Computed values

orthorhombic CoNi₃Si₄ (space group Pmc2₁) | DFT-PBEsol | volume 12 Å³/atom
trigonal HfMoSTe₃ (space group P3m1) | r²SCAN+rVV10 | calculated band gap 0.0 eV
2H-gallium(III) antimonide | DFT-r2SCAN (remark: without LO-TO splitting) | highest zone-center phonon 225 cm-1 [experiment: GaSb (F-43m): highest zone-centre phonon 226 cm⁻¹ (by Raman scattering, on a bulk sample)]
rock-salt HfC (space group Fm-3m), +1% uniaxial strain along [001] | WC | density of states within about 0.2 eV of the Fermi level 0.145 states/eV per atom
NiFePBr, two-dimensional crystal, +0.8% in-plane uniaxial strain perpendicular to the shortest lattice vector | DFT-r2SCAN | density of states within about 0.2 eV of the Fermi level 0.534 states/eV per atom | energy relative to the unstrained cell 0.524 meV/atom | uniaxial stress, positive in tension 0.542 N/m
C15 YIr₂ (space group Fd3̄m), biaxial ε∥ = -0.5%, (001) plane | DFT-PBE | density of states within about 0.2 eV of the Fermi level 0.596 states/eV per atom
cubic titanium (space group Im3̄m) | DFT-PBEsol | lattice constant a 3.213 Å | density 4.794 g/cm³ | mean distance to the nearest neighbour 2.782 Å [experiment: a = 3.32 Å (BCC, above 882 C), density 4.35 g/cm³ (β (bcc))]
PtNi3Ge2Si2 (space group Pm), +0.5% uniaxial strain along [010] | DFT (LDA) | density of states within about 0.4 eV of the Fermi level 0.300 states/eV per atom
CdInAlO4 (space group R3m), at 6 GPa | MACE-MPA-0+D3(BJ) (machine-learned potential) | volume 12 Å³/atom
orthorhombic AuSn₂Sb₂ (space group Aea2), +2% biaxial strain in (001), no Poisson relaxation | optB88-vdW (remark: doubtful) | density of states within about 0.2 eV of the Fermi level 0.496 states/eV per atom
orthorhombic Fe₅Co₃Ni₂ (space group Cmmm) | DFT-PBEsol | lattice constant a 3.563 Å | lattice constant b 17.88 Å | lattice constant c 3.388 Å | density 8.824 g/cm³ | mean distance to the nearest neighbour 2.455 Å | shortest distance from Co to its first shell of neighbours 2.451 Å
kesterite Cu₂HgSnSe₄ | PBEsol+D3(BJ) (remark: without LO-TO splitting) | highest zone-center phonon 230 cm-1
rhombohedral TaNb₂MoCo₈ (space group R3m) | MACE-MPA-0 (machine-learned potential) | bulk modulus 225 GPa
monoclinic PtMgSe₂ (space group C2/m) | PET-MAD-S 1.6 (machine-learned potential) | bulk modulus 69 GPa
orthorhombic ordered Pd₂Ge₀.₅Si₀.₅ (space group Pmc2₁) | DFT-PBEsol | calculated band gap 0.0 eV
orthorhombic Pb₂GeSiO₈ (space group Cmm2) | DFT-PBEsol | lowest optical phonon at the zone centre (negative if imaginary) 74.07 cm⁻¹
triclinic Mg₅Zn₃Se₆Te₂ (space group P1), P1 ordered phase, 50% dissimilar pairs | DFT-PBEsol | calculated smallest direct gap 1.491 eV
MgZnSSe (space group P3m1) | DFT-PBE (remark: without LO-TO splitting) | highest zone-center phonon 334 cm-1
K2SnBr3I3 (space group Fmm2) | HSEsol | calculated band gap 1.2 eV
trigonal In₄TeSeS₂ (space group P3m1) | rVV10 | formation energy -0.5 eV/atom
tetragonal ordered CdS₀.₂₅Se₀.₇₅ (space group P4/mmm) | rev-vdW-DF2 (remark: doubtful) | volume 22 Å³/atom
monoclinic ordered TiSi₀.₅Ge₀.₅ (space group C2/m), biaxial ε∥ = +1.2%, (001) plane | DFT-PBE | density of states within about 0.2 eV of the Fermi level 0.544 states/eV per atom | energy relative to the unstrained cell 2.284 meV/atom | mean in-plane stress, positive in tension 1.820 GPa
tetragonal GeZrO₄ (space group P4/mmm) | DFT-PBEsol | lowest optical phonon at the zone centre (negative if imaginary) -606.5 cm⁻¹
spinel cadmium thiochromite, biaxial ε∥ = -0.5%, (001) plane | DFT-PBEsol | magnetic moment 0.9 μB/atom [experiment: unstrained CdCr2S4 (spinel, Fd-3m): saturation moment per atom 0.843 μB]